Computed values

wurtzite CdTe (space group P63mc), (10-10) surface, 11.8 Å film by LDA -> mean distance to the nearest neighbour 2.740 Å, distance between the film's outermost nuclei 9.694 Å, shortest distance between two atoms 2.678 Å
(110)-oriented ScAlN2 surface (space group P4/mmm), slab thickness = 4.3 Å by PBEsol -> calculated smallest direct gap 1.042 eV
Ni12AlGeSi2 (space group I4/mmm) by WC (remark: doubtful: it includes the strain energy of another functional's geometry) -> energy of formation -0.44 eV/atom
α-AgGaO2, O_i⁰, 28-atom simulation cell, with respect to the elemental phases by PBEsol+D3 (remark: doubtful: it includes the strain energy of another functional's geometry) -> defect formation energy 1.88 eV
BeFeNi2 (space group P4/mmm) by SevenNet-0 (machine-learned potential) -> elastic constant C44 25.68 GPa, Poisson's ratio (Hill average) 0.410, longitudinal speed of sound in a polycrystal 5.057 km/s, transverse speed of sound in a polycrystal 1.970 km/s, elastic Debye temperature 306.3 K
TiPtSi (space group F-43m) by PBEsol -> calculated widest gap near the Fermi level 0.873 eV, calculated gap between filled and empty levels 0.873 eV
(100)-oriented AgBiOTe surface (space group P4/nmm), slab thickness = 6.1 Å by PBE (remark: doubtful) -> work function 3.71 eV
MgZn3O4 (space group P-43m) by r2SCAN -> calculated widest gap near the Fermi level 1.738 eV, calculated gap between filled and empty levels 1.738 eV; vs expt.: Mg0.25Zn0.75O (alloy, wurtzite, P63mc): band gap = 3.8 eV (film, 300 K, optical absorption)
InGa2Al3P6 (space group P31m) by PBE+D3(BJ) -> hole mass (harmonic mean over directions) 0.305 m_e
TaSe2 (space group P63/mmc), freestanding sheet, 1-layer by PBE+D3(BJ) -> cleavage energy 0.55 J/m2
(010)-oriented RbK5Cl6 surface (space group C2/m), slab thickness = 13.4 Å by PBEsol -> ionization energy 5.85 eV
(11-20)-oriented SnSi4C3Ge2 surface (space group P3m1), slab thickness = 5.2 Å by PBEsol -> surface energy 0.92 J/m2
SrBaH4 (space group P4/mmm) by HSEsol -> calculated smallest direct gap 1.706 eV
(110)-oriented Ge3Sn surface (space group C2/m), 8.0 Å film with H-terminated surfaces by PBEsol -> distance between the film's outermost nuclei other than H 8.063 Å, shortest distance between two atoms other than H 2.444 Å
Co2Cu3 (space group Immm) by MEAM (force field) -> bulk modulus 164 GPa
(110)-oriented GaSb surface, slab thickness = 6.5 Å by PBEsol -> mean distance to the nearest neighbour 2.645 Å, distance between the film's outermost nuclei 4.849 Å, shortest distance between two atoms 2.638 Å